First-principles data

TASK gives Tl2SrPb2Se4 in C2/m a calculated electronic band gap of 1.92 eV.
PBEsol gives AgLaF4 in P4/mmm a calculated electronic band gap of 2.65 eV.
SG4 gives SiSSe in Ima2, orthorhombic (pressure: 2 GPa) a calculated electronic band gap of 2.01 eV.
Measurements on unstrained BiNbO4 (phase not stated) find a band gap of 3.5 eV. PBEsol0 predicts that bismuth niobate in Cmc21, orthorhombic (+1% (001) biaxial strain) has a calculated electronic band gap of 4.24 eV.
In experiments on Mg0.25Zn0.75O (alloy, wurtzite, P63mc), the band gap is 3.8 eV (film, 300 K, optical absorption). HSE06 gives MgZn3O4 in P-4m2 a calculated electronic band gap of 2.79 eV.
LDA gives TiSTe in P-3m1, trigonal (-1.5% (0001) biaxial strain) a calculated electronic band gap of 0.00 eV.
HSE06 predicts that YRu6P4 in P-6m2, hexagonal has a calculated electronic band gap of 0.00 eV.
DSH predicts that CaAl2SiGeO8 in P3, trigonal has a calculated electronic band gap of 8.65 eV.
HSE06 gives SbNO in Cc, monoclinic (-0.5% (001) biaxial strain) a calculated electronic band gap of 2.75 eV.
LDA predicts that TiAs2O6H2 in P-3, trigonal (keeping the TiAs2O6F2 lattice) has a calculated electronic band gap of 2.88 eV.
HSE06+D3(BJ) gives InGeTe3 in R-3, rhombohedral a calculated electronic band gap of 0.96 eV.
DSH+SOC gives SrMg4S2O3 in Cm, monoclinic a calculated electronic band gap of 4.24 eV.
rVV10 gives MoNbS2Se2 in P-6m2, hexagonal (keeping the MoVS2Se2 lattice) a calculated electronic band gap of 0.00 eV.
PBEsol gives WRu3 in P63/mmc, hexagonal (keeping the TaRu3 lattice) a calculated electronic band gap of 0.00 eV.
WC predicts that Sr2Pt3Sn in R-3m, rhombohedral (keeping the Sr2Rh3Sn lattice) has a calculated electronic band gap of 0.00 eV.
r²SCAN predicts that BeZnGe2N4 in I-4, tetragonal has a calculated electronic band gap of 2.91 eV.
HSEsol gives Zn5Se3Te2 in C2/m, monoclinic a calculated electronic band gap of 0.00 eV.
HSE06 gives niobium tetrafluoride in P21/c, monoclinic (keeping the VF4 lattice) a calculated electronic band gap of 0.00 eV.
LDA gives NaLuTe2 in R-3m, rhombohedral a calculated electronic band gap of 0.90 eV.
HSE06 gives Rb2ZrCl2Br4 in C2/m, monoclinic (+1% [010] uniaxial strain) a calculated electronic band gap of 4.07 eV.
HSE06 gives In2Pd3Zn in P4/mmm, tetragonal a calculated electronic band gap of 0.00 eV.
PBEsol+DMFT gives NiAlAs in F-43m, cubic a calculated electronic band gap of 0.00 eV.
LDA gives CGe4Si in P3m1, trigonal a calculated electronic band gap of 0.00 eV.
HSE06 predicts that NiPt5Cu4Ga2 in C2/m, monoclinic (pressure: 8 GPa) has a calculated electronic band gap of 0.00 eV.